- Fe3Co2Ni3 (Pm): PBEsol V/N 10.7 Å^3/atom
- chalcopyrite CdGeAs2: r2SCAN V/N 25.3 Å^3/atom
- wurtzite HgSe (#186): PET-OMAD-S (machine-learned potential) V/N 28.8 Å^3/atom; vs measured: HgSe (F-43m): volume = 28.07 Å³/atom (diffraction)
- Hf2GeSiO8 (C2): PBEsol V/N 23.8 Å^3/atom
- BiSbSTe2 (#8): LDA V/N 28.9 Å^3/atom
- VNbS4 (#65): PBEsol V/N 18.2 Å^3/atom
- SnGeSi2O8 (#5): LDA V/N 13.8 Å^3/atom
- Hf2Cd (I4/mmm): PBE V/N 22.0 Å^3/atom
- Al4As3P (P-43m): PBE V/N 22.9 Å^3/atom
- InGaSe3 (#160): PBE+D4 V/N 25.3 Å^3/atom
- NiPdCo4S8 (#216): PET-OMat-S (machine-learned potential) V/N 15.1 Å^3/atom
- ZrPtSi (#216): PBE V/N 19.2 Å^3/atom; vs measured: ZrPtSi (Pnma): volume = 16.17 Å³/atom (295 K, diffraction)
- SrPbHfTiO6 (#82): PBE V/N 13.2 Å^3/atom
- NbNO (I41md): PBE V/N 13.4 Å^3/atom; vs measured: NbNO (P21/c): volume = 10.65 Å³/atom (diffraction)
- NiAgCu2 (#99): EAM (force field) (remark: doubtful: it relaxed to a cell whose proportions differ from the given one's by over 8%) V/N 13.3 Å^3/atom
- Bi2InSbTe6 (#8): PBE+D3(BJ) V/N 32.2 Å^3/atom
- B3 AlAs: PBE V/N 23.5 Å^3/atom; vs measured: volume = 22.67 Å³/atom (diffraction)
- In2AlPAs2 (#8): PET-MAD-S 1.6 (machine-learned potential) V/N 25.5 Å^3/atom
- AlIn2Ga3P6 (Cm): r2SCAN V/N 22.2 Å^3/atom
- S (#152): PBE+D3(BJ) V/N 24.0 Å^3/atom; vs measured: S (Fddd): volume = 25.32 Å³/atom (diffraction)
- Cr2VO4 (#227): PBEsol V/N 10.5 Å^3/atom
- MoSeTe (#160): r2SCAN+D3(BJ) V/N 22.8 Å^3/atom
- Ti (#191): MACE-MPA-0 (machine-learned potential) V/N 17.0 Å^3/atom; vs measured: Ti (P63/mmc): volume = 17.66 Å³/atom (diffraction)
- TiInO3 (R3c): PBE V/N 11.8 Å^3/atom